DFT results

crystal; symmetry; system; expt.; theory; mean atomic volume [Å³/atom]
ReO3; P6_322; -; ReO3 (Pm-3m): volume 13.02 Å³/atom (diffraction); PBE; 11
Ba3ZrTi2O9; P4/mmm; -; -; PBEsol; 13
Hf4Si3Ge; P2/m; -; -; PBEsol; 17
InGaAlSb3; Imm2; -; -; PBEsol; 31
MoVN2; P4/mmm; under 15 GPa pressure; -; PET-OMAD-S (machine-learned potential); 9
PbHg4Se5; I4/mmm; at 3 GPa; -; PET-OMat-S (machine-learned potential); 24
Pd3Ni4Ge4Si; I4mm; +2% biaxial strain in the (001) plane; -; r²SCAN; 14
AuPAsCl; R3m; -; -; PBE; 26
InScN2; P-4m2; -; -; LAK; 16
Bi-IV; Cmce; under biaxial strain of +1% in the (001) plane; unstrained Bi (R-3m): volume 35.38 Å³/atom (diffraction); PET-OMat-S (machine-learned potential); 33
Zn2SnSiO6; R3; under biaxial strain of -2.4% in the (0001) plane; -; MACE-MPA-0 (machine-learned potential); 10
ZrTa5C6; P2/m; under biaxial strain of -3% in the (001) plane; -; PET-OMAD-S (machine-learned potential); 11
Co2Pd2GeSi3; Pm; -; -; PET-OMat-S (machine-learned potential); 14
hcp Ag; P63/mmc; -2% biaxial strain in the (0001) plane; unstrained Ag (P63/mmc): volume 17.81 Å³/atom (diffraction); PET-OMat-S (machine-learned potential); 17
SnGeSeTe; Pmn21; -; -; optB88-vdW; 30
Co4AlSiO8; F-43m; uniaxially strained by -2.4% along [111]; -; PBE; 10
GeSi11; P-4m2; under biaxial strain of +3.6% in the (001) plane; -; r²SCAN; 21
TiNbRuAl; F-43m; under 2.5 GPa pressure; -; MACE-MPA-0 (machine-learned potential); 16
berndtite (SnS2); P-3m1; -; -; PBE+D3; 23
VReS3Te; P3m1; -; -; PBE+D3(BJ); 19
CoCuSn2; P-3m1; -2.4% biaxial strain in the (11-20) plane; -; PBEsol; 17
TaCrN2; P3m1; -; -; PBE; 12
Sc2InGaSe6; P-3m1; -; -; PBE; 27
ScPb2NbO6; Amm2; -; -; SevenNet-0+D3(BJ) (machine-learned potential); 14